According to GW (G0W0 from HSE06), ordered PbSe0.5Te0.5 [No. 31] (on the lattice of Sn2SeTe) has a calculated bandgap energy of 0.44 eV. Experiment gives unstrained PbSe0.5Te0.5 (alloy, Fm-3m) a band gap of 0.3 eV (300 K, optical gap).
According to r2SCAN+D3(BJ), MoSeTe [C2/m] has a calculated bandgap energy of 0.00 eV.